First-principles data

tetragonal antimony oxychloride (SbOCl) in I41/a, tetragonal; r2SCAN+rVV10; formation energy: -1.24 eV per atom [lab value: SbOCl (P21/c): formation enthalpy -374 kJ/mol, or -1.292 eV/atom (single crystal, 298 K)]
monoclinic magnesium indium sulfide (MgIn2S4) in C2/m, monoclinic; r2SCAN+rVV10; magnetization M: 0.00 μB per atom
hexagonal lutetium scandate (LuScO3) in P63cm, hexagonal; HSE06; computed minimum direct energy gap: 4.71 eV
CsInO in P3121; r2SCAN+rVV10; K_0: 18 GPa
Cu3NiSiS5 in P1, wavelength: 555, thickness: 200; r2SCAN, from the optical spectrum; Drude plasma frequency: 0.95 eV
InGaS2 in P63mc, (10-17) surface; r2SCAN+rVV10 (remark: may be polar); surface formation energy: 0.73 J m-2
cubic PaCoSn intermetallic in F-43m, cubic; r²SCAN; formation energy: -0.39 eV per atom
Li5Ti8O16 in P-42m, wavelength: 555, thickness: 200; r2SCAN, from the optical spectrum; Drude plasma frequency: 2.90 eV
In4Te2Se in Pnnm; r2SCAN+rVV10; formation energy: -0.42 eV per atom
rhombohedral titanium aluminum carbide Ti2AlC in R-3m, rhombohedral; r²SCAN; shear modulus: 105 GPa; Young's modulus: 253 GPa [lab value: Ti2AlC (P63/mmc): shear modulus 118 GPa (polycrystal, ultrasonic speeds of sound), Young's modulus 277 GPa (polycrystal, ultrasonic speeds of sound)]
monoclinic lanthanum tantalate (LaTaO4) in P21/c, monoclinic, temperature: 300; r²SCAN; r2SCAN-BTE phonon thermal conductivity at room temperature, maximised over all directions: 3.19 W m-1 K-1; Tr(κ_L)/3 of the isotopically pure material at room temperature (BTE, r2SCAN functional): 2.20 W m-1 K-1; 4-phonon to total scattering rate ratio for heat-carrying modes (phonon BTE, r2SCAN, 300 K): 6.8 %; Λ_50 at room temperature (phonon BTE, r2SCAN): 13.4 nm; phononic thermal conductivity κ_ph parallel to the crystallographic a axis at room temperature from the BTE at the r2SCAN level: 1.35 W m-1 K-1; κ_ph(300 K) parallel to b from the Peierls–Boltzmann equation at the r²SCAN level: 2.11 W m-1 K-1
hexagonal ordered WTe0.5Se1.5 in P-6m2, hexagonal; r2SCAN with independent particles and HSE06's gap; variation of the optical absorption onset with polarisation: 0.60 eV; IPA optical dielectric constant: 11.44; photovoltaic efficiency limit for an absorber thickness of 500 nm: 20.5 %; α at λ = 589 nm: 5.16 per μm
monoclinic cesium nickel oxide CsNiO2 in C2/m, monoclinic, temperature: 300; Boltzmann equation in r2SCAN+U; r2SCAN+U BTE mode-averaged phonon linewidth normalized by frequency at room temperature: 4.90 %; proportion of κ_lat due to intermode phonon tunnelling at room temperature (Boltzmann transport, r²SCAN+U): 4.00 %
IrPTe in Pca21; HSE06; V/N: 18.3 Å3/atom
tetragonal beryllium hydride (BeH2) in P42/mnm, tetragonal, (111) face; r²SCAN (remark: may be polar); surface formation energy: 1.39 J m-2
orthorhombic Au2Be intermetallic in Pnnm, orthorhombic, (012) face; r²SCAN; vacuum work function: 4.86 eV